Simulation summary

HSE06+SOC run on In0.25Ga0.75N/In0.0625Al0.9375N on In0.08Ga0.92N(0001) (remark: this method failed a lab check: barrier for holes) finished: barrier height for holes going from In0.25Ga0.75N to In0.0625Al0.9375N = 0.657 eV
r2SCAN+rVV10 with HSE06 band edges run on Ir(001) on LaScO3(100) (orthorhombic perovskite structure) finished: ΦBn = 2.66 eV
r2SCAN+rVV10 run on Ru(0001) on MgGa2O4(001) (spinel structure) (remark: this method failed a lab check: a work of adhesion's change between two substrates) finished: interfacial work of separation = 1.31 J/m^2, Wad (capped at 2γ_metal) = 1.31 J/m^2, Young's contact angle = 127 deg
r2SCAN+rVV10 run on TiAl(101) on LaAlO3(10−10) (rhombohedral perovskite structure) (remark: this method failed a lab check: a work of adhesion's change between two substrates) finished: interfacial work of separation = 1.54 J/m^2, Wad (capped at 2γ_metal) = 1.54 J/m^2, Young's contact angle = 104 deg
r2SCAN+rVV10 run on tetragonal Zr5Te4(110) on a monoclinic Ba2Bi2O5(100) substrate (remark: this method failed a lab check: work of separation) finished: interfacial work of separation = 1.11 J/m^2
r2SCAN+rVV10 with HSE06 band edges run on Fm-3m LiCl(100) on R-3m NaInS2(10-14) finished: barrier height for holes going from LiCl to NaInS2 = -2.11 eV, barrier height for electrons going from NaInS2 to LiCl = 2.98 eV
r²SCAN run on CoNi [No. 51] finished: maximum on-site magnetic moment = 2.04 Bohr magnetons, spontaneous magnetization = 1.44 T, absolute DOS spin polarization at EF = 51 %, energy change from FM to the most stable non-FM ordering = 106 meV per magnetic atom; vs measured: CoNi (alloy, Fm-3m): ordered moment = 1.8 μB (for Co, neutron diffuse scattering), saturation moment per atom = 1.235 μB (magnetic induction)
r2SCAN+rVV10 run on cubic sodium fluoride (100) on a tetragonal silver pertechnetate (001) substrate finished: interfacial work of separation = 0.284 J/m^2, d_min (film–substrate) = 2.30 Å, interfacial dipole shift = -1.06 eV
r2SCAN+rVV10 run on tetrafluorodiborane [No. 14] finished: E_f = -2.54 eV/atom
r2SCAN+rVV10 run on tetragonal zinc silicon arsenide (100) on a titanium dioxide (112) [I41/amd] substrate finished: interfacial work of separation = 0.550 J/m^2, d_min (film–substrate) = 2.01 Å, interfacial dipole shift = -0.637 eV
r2SCAN+rVV10 with HSE06 band edges run on γ-AgI(110) with a cubic zinc sulfide (110) overlayer finished: barrier height for holes going from ZnS to AgI = -0.559 eV, barrier height for electrons going from AgI to ZnS = 0.569 eV
r2SCAN+rVV10 run on hexagonal molybdenum ditelluride (0001) on a palmierite-type Ba3P2O8(0001) substrate finished: interfacial work of separation = 0.271 J/m^2, d_min (film–substrate) = 3.52 Å, interfacial dipole shift = 0.375 eV
HSE06+SOC run on germanium/Sn0.125Si0.875 heterojunction, pseudomorphic on Si(001) finished: barrier height for electrons going from Ge to Sn0.125Si0.875 = -0.422 eV, barrier height for holes going from Ge to Sn0.125Si0.875 = 0.567 eV, calculated energy gap of Ge = 0.455 eV, calculated energy gap of Sn0.125Si0.875 = 0.600 eV
r2SCAN+rVV10 run on hexagonal ruthenium(10-11) on a 4H silicon carbide (11-20) substrate finished: d_min (film–substrate) = 2.05 Å, interfacial dipole shift = 0.215 eV
r²SCAN run on Al6HfNi6Ta5 [No. 8] finished: electronic DOS g(EF) = 0.65 per eV per atom
r2SCAN+rVV10 run on tetragonal ditantalum boride (001) on a cubic barium zirconate (100) substrate (remark: this method failed a lab check: work of separation) finished: interfacial work of separation = 2.60 J/m^2
r2SCAN+rVV10 run on 1L-tungsten disulfide/1L-palladium diselenide finished: interlayer binding energy per unit area = 15.6 meV/Å^2, interlayer separation = 3.33 Å, dipole-induced potential step at the interface = 0.0280 eV
r2SCAN+rVV10 run on cubic Nb3Pt(100) on a cubic calcium oxide (100) substrate finished: d_min (film–substrate) = 2.08 Å, interfacial dipole shift = 2.99 eV
r²SCAN run on Re2Si [P-62m] finished: atomic volume = 14.1 Å³ per atom
r2SCAN+rVV10 with HSE06 band edges run on hexagonal molybdenum ditelluride (0001) with a trigonal magnesium bromide (0001) overlayer finished: barrier height for holes going from MgBr2 to MoTe2 = -2.75 eV, barrier height for electrons going from MoTe2 to MgBr2 = 1.50 eV
r²SCAN run on Cr in Ni at 600 K finished: free energy of solute segregation to grain boundaries = -0.170 eV, minimum segregation energy = -0.209 eV, volume change per solute atom = 2.39 Å^3
HSE06+SOC run on In0.0625Al0.125Ga0.8125N/aluminum nitride heterojunction, pseudomorphic on AlN(0001) finished: barrier height for electrons going from In0.0625Al0.125Ga0.8125N to AlN = 1.52 eV, calculated energy gap of In0.0625Al0.125Ga0.8125N = 3.21 eV, calculated energy gap of AlN = 5.64 eV
r2SCAN+rVV10 run on orthorhombic YGe3(001) on a cubic boron arsenide (111)A substrate, lattice match 2 (remark: this method failed a lab check: work of separation) finished: interfacial work of separation = 2.20 J/m^2
r2SCAN+rVV10 with HSE06 band edges run on Pnma CaSnO3(010) on Fm-3m Ba2MgWO6(100) finished: barrier height for holes going from CaSnO3 to Ba2MgWO6 = -0.0688 eV, barrier height for electrons going from Ba2MgWO6 to CaSnO3 = -0.150 eV